Simulation summary

stannite ZnCu<sub>2</sub>SiS<sub>4</sub> / r2SCAN shifted to the HSE06 gap / n<sub>∞</sub>: 2.50 / electronic part of the relative permittivity (ε<sub>el</sub>): 6.24 / n(589 nm): 2.64 / Δn(λ → ∞): 0.066 / Δn(589 nm): 0.080 / photon energy at which the direct absorption coefficient reaches 1 μm⁻¹: 2.67 eV
YAB (YAl3(BO3)4) [R32] / HSE06 / calculated E<sub>gap</sub>: 7.37 eV [experimental value: optical gap 7.5 eV (ultraviolet transmission cutoff)]
KDyS2 [R-3m] / r2SCAN+rVV10 shifted to the HSE06 gap / n<sub>∞</sub>: 2.15 / electronic part of the relative permittivity (ε<sub>el</sub>): 4.63 / n(589 nm): 2.25 / Δn(λ → ∞): 0.101 / Δn(589 nm): 0.127 / Abbe number (ν<sub>d</sub>): 16
In<sub>2</sub>Pd<sub>4</sub>Sr<sub>3</sub> [No. 12] / r2SCAN / ⟨q<sub>Bader</sub>⟩(Sr): 1.35 e / ⟨q<sub>Bader</sub>⟩(Pd): -1.01 e / ⟨q<sub>Bader</sub>⟩(In): -0.02 e
AuLaSrSe<sub>2</sub>S [No. 63] / r2SCAN+rVV10 / La 5d orbital occupancy per atom: 1.9 / La 4f orbital occupancy per atom: 0.2 / centre of gravity of the occupied La 4f states with respect to the top of the valence band: -1.37 eV / Au 5d orbital occupancy per atom: 9.6 / centre of gravity of the occupied Au 5d states with respect to the top of the valence band: -3.72 eV / Se 4p orbital occupancy per atom: 4.9
NiRhPt [I4mm] / r2SCAN / Ni 3d orbital occupancy per atom: 8.7 / occupied Ni 3d band center relative to the Fermi level: -2.26 eV / Rh 4d orbital occupancy per atom: 8.2 / occupied Rh 4d band center relative to the Fermi level: -2.86 eV / Pt 5d orbital occupancy per atom: 9.0 / occupied Pt 5d band center relative to the Fermi level: -3.58 eV
Au<sub>5</sub>Zr<sub>3</sub> [No. 123] / r2SCAN / magnetization M: 0.04 Bohr magnetons per atom
SbTe [Imm2] / r2SCAN+rVV10 / interband contribution to ε<sub>2</sub> at 0.5 eV: 61 / interband contribution to ε<sub>2</sub> at 0.75 eV: 36 / interband contribution to ε<sub>2</sub> at 1 eV: 36 / interband contribution to ε<sub>2</sub> at 1.25 eV: 39 / interband contribution to ε<sub>2</sub> at 1.5 eV: 34 / interband contribution to ε<sub>2</sub> at 2 eV: 22
Rb3Ag2NpBr9 [P-3m1] / r2SCAN+rVV10 / ΔH<sub>f</sub>: -1.46 eV atom⁻¹
Ca2ZnSi2 [C2/m] / r2SCAN / d ln M/d ln V: 1.25 / inverse volume compressibility: 53.9 GPa
Y<sub>6</sub>N<sub>3</sub>SeS<sub>2</sub> [No. 12] / r2SCAN / σ<sub>abs</sub>/V for a small spherical nanoparticle in water at λ = 400–700 nm: 23 μm²/μm³ / σ<sub>abs</sub>/V for a small spherical nanoparticle in water at λ = 700–1350 nm: 13 μm²/μm³
YTiNbO6 [P-31c] / r2SCAN / V<sub>zz</sub>(Nb): 4.03 ×10²¹ V/m² / quadrupole asymmetry parameter for niobium: 0.00 / Nb quadrupolar coupling magnitude: 31.2 MHz / highest-frequency Nb NQR line: 5.20 MHz / V<sub>zz</sub>(O): 1.39 ×10²¹ V/m² / quadrupole asymmetry parameter for oxygen: 0.65
Sn<sub>3</sub>InAg<sub>4</sub>La<sub>2</sub> [No. 115] / r2SCAN / Sn 5p orbital occupancy per atom: 3.1 / occupied Sn 5p band center relative to the Fermi level: -2.57 eV
Fe<sub>8</sub>NbTi<sub>3</sub> [No. 160] / r2SCAN / Fe–Fe nearest-neighbor distance: 2.42 Å / NN Ti–Fe separation: 2.82 Å / NN Nb–Fe separation: 2.83 Å
In<sub>6</sub>NiBa [No. 123] / r2SCAN / plasma energy: 4.81 eV / Fermi velocity v<sub>F</sub> (rms): 8.54 ×10⁵ m/s / ρ<sub>0</sub> × λ: 18.7 ×10⁻¹⁶ Ω m² / minimum plasma frequency: 3.56 eV / maximum Drude plasma frequency: 5.33 eV / ρλ along the most favorable axis: 15.3 ×10⁻¹⁶ Ω m²
YbB12 [Fm-3m] / r2SCAN / σ<sub>abs</sub>/V for a small spherical nanoparticle in water at λ = 400–700 nm: 13 μm²/μm³ / σ<sub>abs</sub>/V for a small spherical nanoparticle in water at λ = 700–1350 nm: 8.8 μm²/μm³